First-principles data

crystal; symmetry; expt.; theory; result
Ti₄MnIn₃; P4/mmm; -; DFT-r2SCAN; largest local spin moment inside an integration sphere 0.91 μB
EuZrS₃; Pnma; -; DFT-r2SCAN; "largest local spin moment inside an integration sphere 6.75 μB; energy by which the best altermagnetic configuration is favored over the best non-altermagnetic one -2.5 meV per magnetic atom"
K₆CuSi₂O₈; P1̄; -; r2SCAN+U; largest local spin moment inside an integration sphere 0.62 μB
ScFeNiGe₂; I4̄m2; -; DFT-r2SCAN; largest local spin moment inside an integration sphere 2.56 μB
SrAlCmO₄; I4mm; -; DFT-r2SCAN; largest local spin moment inside an integration sphere 6.45 μB
CuCrTe4; P2/m; -; r2SCAN+rVV10; largest local spin moment inside an integration sphere 3.07 μB
ReSbOF9; P21/c; -; r2SCAN+rVV10; "largest local spin moment inside an integration sphere 0.33 μB; energy by which the best altermagnetic configuration is favored over the best non-altermagnetic one -0.6 meV per magnetic atom"
CsAgBiCl₆; C2; -; r2SCAN+rVV10; largest local spin moment inside an integration sphere 0.40 μB
Ba₂CoZn₄; I4/mmm; -; DFT-r2SCAN; largest local spin moment inside an integration sphere 1.14 μB
MgMnB₂O₅; P1̄; -; r2SCAN+U; largest local spin moment inside an integration sphere 4.14 μB
NiSbO2; R-3m; -; r2SCAN+U; largest local spin moment inside an integration sphere 1.67 μB
Sc₃CoZn; Fmmm; -; DFT-r2SCAN; largest local spin moment inside an integration sphere 0.55 μB
La3CrTi3O12; P1; -; r2SCAN+U; largest local spin moment inside an integration sphere 2.35 μB
RbVBr3; P-3c1; RbVBr3 (P63cm): ordered moment 1.53 μB (for V, neutron diffraction); r2SCAN+U+rVV10; "largest local spin moment inside an integration sphere 2.54 μB; avg. spin splitting (VBM − 1 eV to VBM) 0.002 eV; splitting between spin-up and spin-down bands averaged over the bottom 1 eV of empty states 0.008 eV; energy by which the best altermagnetic configuration is favored over the best non-altermagnetic one 0.1 meV per magnetic atom"
WFe₂Ni₉; P4/mmm; -; DFT-r2SCAN; largest local spin moment inside an integration sphere 3.25 μB
K2Mn(SeO3)2; R-3m; -; r2SCAN+U; largest local spin moment inside an integration sphere 4.31 μB
CaCrZr₂N₄; Cmcm; -; DFT-r2SCAN; largest local spin moment inside an integration sphere 1.75 μB
Sc₂CrFeSi₂C; Cm; -; DFT-r2SCAN; largest local spin moment inside an integration sphere 1.44 μB
RbOsOCl₄; C2/m; -; r2SCAN+rVV10; largest local spin moment inside an integration sphere 0.93 μB
Zn₂GaCr₃Te₈; R3̄m; -; r2SCAN+rVV10; largest local spin moment inside an integration sphere 3.12 μB
protactinium tetrabromide; I4₁/amd; -; r2SCAN+rVV10; largest local spin moment inside an integration sphere 0.96 μB
Gd₂(CN₂)₃; R3̄c; -; DFT-r2SCAN; "largest local spin moment inside an integration sphere 6.88 μB; energy by which the best altermagnetic configuration is favored over the best non-altermagnetic one -2.2 meV per magnetic atom"
Ti₄CoRh; P4/mmm; -; DFT-r2SCAN; largest local spin moment inside an integration sphere 1.25 μB
Sc₄NbCo₅; P4/mmm; -; DFT-r2SCAN; largest local spin moment inside an integration sphere 1.46 μB
Ti₅Bi; Cmmm; -; DFT-r2SCAN; largest local spin moment inside an integration sphere 1.24 μB
RaCeBr₄; C2/c; -; r2SCAN+U; largest local spin moment inside an integration sphere 1.35 μB
FeCoAl₂; Pmma; -; DFT-r2SCAN; largest local spin moment inside an integration sphere 1.92 μB
Cm₂Sn₂O₇; Fd3̄m; -; DFT-r2SCAN; "largest local spin moment inside an integration sphere 6.35 μB; avg. spin splitting (VBM − 1 eV to VBM) 0.087 eV; splitting between spin-up and spin-down bands averaged over the bottom 1 eV of empty states 0.011 eV; energy by which the best altermagnetic configuration is favored over the best non-altermagnetic one -0.1 meV per magnetic atom"
ZrNbFe; Amm2; -; DFT-r2SCAN; largest local spin moment inside an integration sphere 2.55 μB
LiFeP; P4/nmm; -; DFT-r2SCAN; largest local spin moment inside an integration sphere 2.37 μB
NpSnF₆; Fm3̄m; -; r2SCAN+U; largest local spin moment inside an integration sphere 2.60 μB
BiCrSe₂; P2₁/m; -; r2SCAN+rVV10; largest local spin moment inside an integration sphere 2.81 μB